## BaPtAuBiSb (P2₁/m), (010) face, 9.6 Å slab
DFT (r2SCAN) results
average distance from each atom to its closest neighbor: 2.870 Å
slab thickness between the outermost nuclei: 8.121 Å
min. internuclear distance: 2.588 Å

## TiNbSi₄ (C2/m), (001) face, 14.3 Å slab
hybrid DFT (HSE06) results
electron work function: 4.39 eV

## ordered V₂Ge₀.₅Si₀.₅N (P6̄m2), neutral interstitial helium (Heᵢ), 32-atom simulation cell
DFT-PBEsol results
average DOS within approximately ±0.4 eV of the Fermi level: 0.709 states/eV per atom

## ordered Hf₀.₅Zr₀.₅TaSi (I4mm), (100) face, 7.6 Å slab
DFT (r2SCAN) results
specific surface energy: 2.60 J/m²

## Mg₄La₂PtAg (Amm2)
PET-OMat-S (machine-learned potential) results
remark: without LO-TO splitting
highest-frequency Γ mode without LO–TO splitting: 246 1/cm

## Mn₃Pt₁₂Ga (P4/mmm)
hybrid DFT (HSE06) results
remark: doubtful
formation enthalpy: -0.60 eV/atom

## NbS₂ (niobium disulphide) (R3̄m), atomically thin sheet, 4 monolayers
rev-vdW-DF2 results
cleavage energy: 0.40 J/m²

## Pt₄Ni₄Ga, thin (100)-oriented layer, thickness ≈ 8 Å, indices referred to the ordered cell, Fe substituted for the outermost Ni
DFT (r2SCAN) results
net magnetization: 0.97 μB per atom

## NiAu (P4/nmm), (100) face, 11.3 Å slab
hybrid DFT (HSE06) results
remark: doubtful: it includes the strain energy of another functional's geometry
specific surface energy: 0.94 J/m²

## InB₃N₄ (P3m1), (112̄0) face, 5.5 Å slab
HSE12s results
remark: doubtful: the cells may differ in a second way, such as a distortion that only some of them made, so their differences needn't come from the stated change
theoretical minimum direct band gap: 2.001 eV

## Mg4Zn3NiO8 (P3m1)
rigid-ion Morse (force field) results
compression modulus: 133 GPa

## ordered Ta₀.₈Nb₀.₂Ir (P4/mmm), titanium atom occupying a tantalum lattice site (TiTa) (site 2 of 2), 1/16 substitution
MACE-MPA-0 (machine-learned potential) results
substitution energy E_sub: -0.35 eV

## TiRhSi (Pnma), (100) face, 6.2 Å slab
r2SCAN+SOC results
remark: doubtful: it includes the strain energy of another functional's geometry
specific surface energy: 2.44 J/m²

## CaPdPtGe2 (I-4m2), neutral Ca vacancy, 25-atom cell
DFT-PBEsol results
average DOS within approximately ±0.4 eV of the Fermi level: 0.506 states/eV per atom

## Ge₆C (R3m), neutral carbon interstitial (Cᵢ), 42-atom simulation cell
r2SCAN+rVV10 results
average DOS within approximately ±0.4 eV of the Fermi level: 0.072 states/eV per atom

## PdAu₃In₃Sn₃ (P3m1)
hybrid DFT (HSE06) results
remark: doubtful
average DOS within approximately ±0.4 eV of the Fermi level: 0.273 states/eV per atom

## Sr₂AgAl (P2₁/m), (010) face, 9.3 Å slab
HSE12s results
electron work function: 2.83 eV

## Ca3ReO6 (P21/c), Nb substituting for Re, 1 in 4
hybrid DFT (HSE06) results
remark: doubtful: the cell isn't fully relaxed
average DOS within approximately ±0.4 eV of the Fermi level: 0.062 states/eV per atom
near-EF spin polarization: 99.37 %
total magnetization of the cell: 2 μB
maximum local spin moment: 0.525 μB

## ordered ZnS₀.₄Se₀.₂Te₀.₄ (R3m), (112̄0) face, 8.1 Å slab
DFT (LDA) results
ionization potential (IP): 5.61 eV

## Ba4Sn3Ge9 (Cm)
r2SCAN+SOC results
average DOS within approximately ±0.4 eV of the Fermi level: 0.386 states/eV per atom

## Mo5S6Se4 (Cm)
HSE06+D3(BJ) results
remark: doubtful
average electron effective mass: 0.62 m_0

## Ga₅NPAs₃ (Imm2), sulfur atom occupying a nitrogen lattice site (SN), 1/5 substitution
DFT-PBEsol results
substitution energy E_sub: -2.09 eV

## tetragonal cerium dicarbide (I4/mmm), (110) face, 10.5 Å slab
hybrid DFT (HSE06) results
electron work function: 2.27 eV
experimental value: CeC2 (I4/mmm): work function 2.49 eV

## TiCoSi (P6̄2m), cadmium atom occupying a titanium lattice site (CdTi), 1/9 substitution
hybrid DFT (HSE06) results
remark: doubtful: the average over energy may be far from the value at the Fermi level itself, and can even change the other way
average DOS within approximately ±0.4 eV of the Fermi level: 0.346 states/eV per atom

## Rb₂NaMgF₆ (I4/mmm), cesium atom occupying a rubidium lattice site (CsRb), 1/6 substitution
DFT (r2SCAN) results
average DOS within approximately ±0.4 eV of the Fermi level: 1.425 states/eV per atom

## CaAgBi (P6₃mc), (101̄0) face, 8.3 Å slab
HSEsol results
theoretical minimum direct band gap: 0.406 eV

## Ba3SrTa2O9 (P63/m)
DFT (r2SCAN) results
cell parameter a: 6.084 Å
unit-cell parameter c: 15.46 Å
experimental value: a = 6.078, c = 15.336 Å (diffraction)

## Cs₂SnBrI₃ (Immm), (100) face, 14.4 Å slab
rMS-RPBEl results
EA: 3.04 eV

## Zn2SiO4 (I-42d), Ag substituting for Si, 1 in 8
DFT (r2SCAN) results
total magnetization of the cell: 3 μB
maximum local spin moment: 0.758 μB

## MoPt₃Ni₃ (P6₃/m), (0001) face, 4.3 Å slab
hybrid DFT (HSE06) results
remark: doubtful: it includes the strain energy of another functional's geometry
specific surface energy: 1.87 J/m²

## ordered CdSnAs₀.₅Sb₁.₅ (C2)
DFT (r2SCAN) results
theoretical gap between the highest occupied and lowest unoccupied levels: 0.000 eV

## foordite tin niobate
HSE03 results
theoretical E_gap: 2.46 eV
experimental value: optical gap 2.33 eV (roughly, with about 2.45 eV in most powders from a flux, at an unstated temperature, by diffuse reflectance)